{"formula": "Co5Pd2", "sg": "C2/m", "xc": "EAM (force field)", "average volume per atom [Å3/atom]": 12.4}
{"formula": "TaSnTe4", "case": "two-dimensional crystal, biaxially strained in plane by +3%", "xc": "PBEsol", "density of states N(E) averaged over approximately E_F ± 0.2 eV [states/eV per atom]": 0.360, "strain energy [meV per atom]": 14.56, "average in-plane stress (tensile positive) [N/m]": 1.552}
{"formula": "monoclinic Pt3Ni5Ge3Si5", "sg": "Pm", "xc": "SevenNet-l3i5 (machine-learned potential)", "enthalpy of formation [eV/atom]": -0.51}
{"formula": "orthorhombic GeC3", "sg": "Pmm2", "xc": "GFN1-xTB (tight binding)", "remark": "doubtful: it relaxed to a cell whose proportions differ from the given one's by over 8%", "average volume per atom [Å3/atom]": 13.0}
{"formula": "monoclinic ordered Sn0.75Ge0.25O2", "sg": "C2/m", "case": "biaxially strained by +3% in the (010) plane", "xc": "LDA", "m_h* (harmonic average over directions) [m₀]": 1.624}
{"formula": "K4SnS4", "sg": "P-43m", "case": "+1.5% biaxial strain in the (001) plane, other dimensions held", "xc": "RPBE", "theoretical E_gap [eV]": 1.79}
{"formula": "delta-titanium hydride", "sg": "Fm-3m", "xc": "PET-MAD-S 1.6 (machine-learned potential)", "average volume per atom [Å3/atom]": 7.2, "observed": "volume 7.42 Å³/atom (diffraction)"}
{"formula": "orthorhombic GaAl2B3N6", "sg": "Amm2", "xc": "PET-OMAD-S+D3(BJ) (machine-learned potential)", "average volume per atom [Å3/atom]": 9.4}
{"formula": "orthorhombic Au2NiIn", "sg": "Pmmm", "xc": "PET-OMat-S (machine-learned potential)", "average volume per atom [Å3/atom]": 16.9}
{"formula": "monoclinic CuGaSSe", "sg": "Cc", "case": "biaxially strained by -1.2% in the (100) plane", "xc": "r2SCAN", "effective mass of electrons [m₀]": 0.11}
{"formula": "rhombohedral Zn2ScAl3O8", "sg": "R-3m", "xc": "HSE06", "theoretical direct gap E_g,dir [eV]": 5.463}
{"formula": "YGa2AlN4", "sg": "Pm", "case": "+0.8% uniaxial strain along [100]", "xc": "HSE06@PBE", "theoretical E_gap [eV]": 2.57}
{"formula": "monoclinic ordered Al1.5Ga0.5O3", "sg": "Cm", "case": "biaxially strained by -3% in the (010) plane", "xc": "r2SCAN", "remark": "without LO-TO splitting", "highest phonon wavenumber at q = 0 (without LO–TO splitting) [cm⁻¹]": 880}
{"formula": "CsCl-type platinum manganese", "xc": "LDA", "remark": "not the ground state; doubtful", "density of states N(E) averaged over approximately E_F ± 0.2 eV [states/eV per atom]": 0.761}
{"formula": "trigonal ordered K0.5Li0.5S", "sg": "P3m1", "xc": "PBEsol", "remark": "without LO-TO splitting", "highest phonon wavenumber at q = 0 (without LO–TO splitting) [cm⁻¹]": 466}
{"formula": "2H-tungsten diselenide", "sg": "P6_3/mmc", "xc": "LDA", "B_0 [GPa]": 64, "observed": "bulk modulus 72 GPa"}
{"formula": "orthorhombic ordered Cs0.5Rb0.5Ag2I3", "sg": "Amm2", "case": "uniaxial strain ∥ [010]: -1.2%", "xc": "PBEsol", "m_h* (harmonic average over directions) [m₀]": 0.665, "strain energy [meV per atom]": 0.188, "uniaxial stress σ (positive in tension) [GPa]": -0.128}
{"formula": "trigonal ordered NbMoSe2.5Te1.5", "sg": "P3m1", "xc": "PBE+D3(BJ)", "average volume per atom [Å3/atom]": 22.1}
{"formula": "monoclinic ordered MoS0.25Se1.75", "sg": "Pm", "case": "uniaxial strain ∥ [100]: +1%", "xc": "PBE0@PBE", "theoretical direct gap E_g,dir [eV]": 2.417}
{"formula": "zirconium diselenide", "case": "two-dimensional crystal, uniaxial strain ε_yy = +1.5%, y in-plane and ⊥ shortest lattice vector", "xc": "HSE06@PBE", "valence band maximum below the vacuum level [eV]": 5.94}
{"formula": "trigonal Sr2GeTe3", "sg": "P-3m1", "xc": "HSE06@PBE", "theoretical E_gap [eV]": 1.42}
{"formula": "trigonal HfVSSe3", "sg": "P3m1", "xc": "vdW-DF2", "density of states N(E) averaged over approximately E_F ± 0.4 eV [states/eV per atom]": 0.444, "degree of spin polarisation around E_F [%]": 66.74, "maximum local spin moment [Bohr magnetons]": 1.386}
{"formula": "orthorhombic GeSi2", "sg": "Imma", "case": "P = 4.5 GPa", "xc": "Tersoff (force field)", "remark": "without LO-TO splitting", "highest phonon wavenumber at q = 0 (without LO–TO splitting) [cm⁻¹]": 565}
{"formula": "2H-tin disulfide", "sg": "P-3m1", "xc": "LDA", "enthalpy of formation [eV/atom]": -0.54, "observed": "formation enthalpy -154 kJ/mol (298 K)"}